crystal & space group & system & theory & remark & result & experiment \\
\hline
lanthanum chromate(V) & I4$_{1}$/a, No. 88 & in the LaMoO$_{4}$ lattice & r2SCAN & - & ⟨d$_{NN}$⟩ 1.865 Å; average distance from the Cr site to its 4 nearest neighbors 1.731 Å & - \\
hafnium nitride & P6$_{3}$/mmc, No. 194 & - & HISS & - & computed E$_{g}$ 0.00 eV & HfN (Fm-3m): band gap 0 eV (a metal, no gap) \\
VBr3 & C2/m & on the lattice of VCl3 & PBEsol+DMFT & - & long-time d-shell moment in the paramagnet (maximum over sites) 2.019 Bohr magnetons; maximum equal-time d-shell moment 2.345 Bohr magnetons & - \\
Ga2NAs & R3m & +0.8% biaxial strain in the (0001) plane & PBEsol & - & near-Fermi-level density of states (DOS, window half-width ≈ 0.2 eV) 0.129 states/eV per atom; strain-induced change in total energy 1.248 meV atom⁻¹; mean in-plane stress σ$_{∥}$ (positive = tensile) 1.484 GPa & - \\
AlSe$_{2}$ & P1, No. 1 & - & HSE06+D3(BJ) & doubtful: it includes the strain energy of another functional's geometry & E$_{form}$ -0.71 eV/atom & - \\
TiSn$_{3}$Se$_{8}$ & - & isolated sheet, uniaxial ΔL/L$_{0}$ = -0.75% along the in-plane direction orthogonal to a shortest lattice vector & r2SCAN+D3(BJ) & - & computed E$_{g}$ 0.22 eV & - \\
NaScS$_{2}$ & R$\bar{3}$m, No. 166 & -1.5% uniaxial strain parallel to [11$\bar{2}$0] & PBEsol & - & mean atomic volume 19.5 Å³/atom & - \\
BaSnO3 & R-3 & at 10 GPa & HSE06 & - & electron effective mass 0.37 m_0 & BaSnO3 (Pm-3m): electron mass 0.4 m_e (film, 298 K, La-doped, epitaxial on (001) SrTiO3, from thermopower vs carrier density) \\